## RbTaMoSe4 (Pmm2)
HSE results
calculated direct band gap: 1.56 eV
calculated energy gap including spin-orbit interaction: 1.35 eV

## Al1 Ba2 In1 O5 (P6₃/mmc, no. 194)
HSE results
atomic volume: 16.3 Å³/atom
expt.: volume 15.78 Å³/atom (diffraction)